Simulation summary

Formula, Symmetry, System, expt., Theory, Remark, Result
GeP2S6, R3, -, -, r2SCAN+rVV10, -, atomic volume 21.2 Å3/atom
BeCrV5B7As2O32, P2, -, -, r2SCAN+rVV10, -, ΔHf -2.28 eV atom⁻¹
V2Si4O13, C2, -, -, r2SCAN+U, -, relative volume change on filling with lithium -5.2 %; average Li intercalation voltage 3.04 V; E_hull of the Li-filled phase (that phase excluded from the hull) 54 meV atom⁻¹; inserted Li per f.u. 2; mean binding energy of lithium atoms in the host's interstices 3.04 eV
ZnSnSbAs, Cc, -, -, r2SCAN+rVV10, -, net magnetic moment μ 0.00 μB/atom
LuZn(PO4)(SO4), I-4m2, -, -, HSE06 hybrid DFT, -, calculated band gap Eg 6.01 eV
La3BN3, P4/mmm, (110) surface, -, GGA-PBEsol, -, vacuum work function 1.95 eV
AgBiI4, P2/c, (111) surface, -, r2SCAN+D4, perhaps lowered by a distortion, surface energy γ 0.17 J/m2
orthorhombic Cr2Mo3O12, Pbcn, -, "Cr2Mo3O12 (monoclinic P2_1/a (alpha), P21/c): bulk modulus = 28.7 GPa (high-pressure synchrotron powder XRD)", r2SCAN+U, -, incompressibility 43 GPa
cupric metaphosphate, C2/c, (100) slab, -, r2SCAN meta-GGA, -, surface energy γ 0.11 J/m2
KHf6N8, P2/m, compare: mixture, -, BEEF-vdW, -, energy of formation ΔEf at the BEEF-vdW level -1.436 eV atom⁻¹; Bayesian error estimate for the energy of formation (BEEF-vdW) 0.228 eV atom⁻¹; uncertainty in the energy above the competing-phase mixture 19 meV atom⁻¹; ensemble probability of stability against decomposition into its competing phases 2 %
Pd15B2, P3, -, -, r2SCAN meta-GGA, -, ΔHf -0.13 eV atom⁻¹
KMgBi, P4/nmm, -, -, G0W0 from r2SCAN (with r2SCAN's spin-orbit coupling added), -, smallest direct bandgap in single-shot GW (G₀W₀) with spin–orbit effects 0.86 eV; calculated minimum direct gap minus fundamental gap from G0W0 with spin-orbit coupling 0.00 eV
CoGaAl2, P42/mnm, -, -, r2SCAN+rVV10, -, crystal density 5.07 g/cm^3; decomposition energy ΔEd (compound minus competing phases) 26 meV atom⁻¹; atomization energy per atom 4.17 eV atom⁻¹; DOS(EF) 0.21 per eV per atom
Ba3Hf2TaNbO12, Cm, -, -, HSE06 hybrid DFT, -, atomic volume 14.5 Å3/atom
PrRhS3, Pnma, elements: metals, -, r2SCAN meta-GGA, -, minimum anti-site pair energy 3.84 eV
dithallium trisulfide, R-3m, -, -, r2SCAN+rVV10, -, net magnetic moment μ 0.00 μB/atom
TaNiP, Pnma, -, -, r2SCAN meta-GGA, -, ΔHf -0.81 eV atom⁻¹
Mg24Zn4CrV3O32, Fmmm, -, -, r2SCAN+U, -, net magnetic moment μ 0.00 μB/atom
NdSmAl2O6, R32, -, -, r2SCAN meta-GGA, 4f moments left out, net magnetic moment μ 0.00 μB/atom
β-NaFeO2-type lithium indium disulfide, -, -, volume = 22.43 Å³/atom (diffraction), r2SCAN+rVV10, -, atomic volume 22.5 Å3/atom
Nb3SeS3, P63/m, -, -, r2SCAN+rVV10, -, atomic volume 20.3 Å3/atom
Fe3Ni4Al8, Pm-3m, -, -, r2SCAN meta-GGA, -, ΔHf -0.48 eV atom⁻¹
Er2O2(CN2), P-3m1, -, -, G0W0 from r2SCAN, 4f levels left out, calculated smallest vertical QP gap minus fundamental QP gap (G₀W₀ without e–h interaction) 0.02 eV
Pb5O6, R3c, -, -, HSE06 hybrid DFT, -, calculated min. direct gap 2.68 eV
lithium tetrabromogallate, I-4, -, -, r2SCAN meta-GGA, -, atomic volume 32.0 Å3/atom
Al7Sb2Te8, P1, -, -, r2SCAN+rVV10, -, crystal density 4.50 g/cm^3; decomposition energy ΔEd (compound minus competing phases) 22 meV atom⁻¹; atomization energy per atom 3.47 eV atom⁻¹
Cs2Ba4Ag2Au21, R-3m, -, -, r2SCAN+rVV10, -, crystal density 12.48 g/cm^3; decomposition energy ΔEd (compound minus competing phases) 45 meV atom⁻¹; atomization energy per atom 3.72 eV atom⁻¹; DOS(EF) 0.44 per eV per atom
PbMg2O4, Imma, -, -, HSE06 hybrid DFT, -, calculated min. direct gap 2.54 eV; calculated band gap in the presence of spin-orbit coupling 2.54 eV
Tc9Al8Ge10, I4mm, -, -, r2SCAN meta-GGA, -, crystal density 7.92 g/cm^3; decomposition energy ΔEd (compound minus competing phases) 22 meV atom⁻¹; atomization energy per atom 5.00 eV atom⁻¹; DOS(EF) 0.18 per eV per atom
YZrAs2, R-3m, -, -, "phonons alone in r2SCAN, at 300 K", -, electron mean free path λ at 300 K (r2SCAN) 5.8 nm
Sr3AlO4F, I4/mcm, -, -, "an estimate of Ce³⁺'s light (r2SCAN+U ΔSCF and a learned potential's force constants, scaled to measurement)", -, estimated Ce³⁺ 5d→4f emission energy 3.19 eV
dipotassium dimolybdate, P-1, (012) slab, -, GGA-PBEsol, -, surface energy γ 0.23 J/m2